Calculated properties

Task: estimate the r2SCAN meta-GGA result for GePbS4 (I-4, #82).
Answer: atomic volume 27.4 Å^3/atom

Q: What does SevenNet-0 (machine-learned potential) give for TaPd (P4/nmm, #129) (-0.8% strain applied along the [100] axis)?
A: The atomic volume is 16.8 Å^3/atom.

In the lab, unstrained SiC (R3m) shows a volume of 10.35 Å³/atom (diffraction).
Task: estimate the PET-OMAD-S (machine-learned potential) result for SiC (I212121) (+1% biaxial strain in the (001) plane).
Answer: atomic volume 11.1 Å^3/atom

When unstrained CdS (F-43m) is measured, the volume is 24.81 Å³/atom (diffraction).
Q: What does r2SCAN meta-GGA give for cubic CdS (F-43m, #216) (+2.4% strain applied along the [111] axis)?
A: The atomic volume is 25.6 Å^3/atom.